MEAM (force field) gives fct FePt (ε_biax = +0.5% in the (001) plane) a cell volume per atom of 13 Å^3/atom. Measurements on unstrained FePt (P4/mmm) find a volume of 13.70 Å³/atom (diffraction).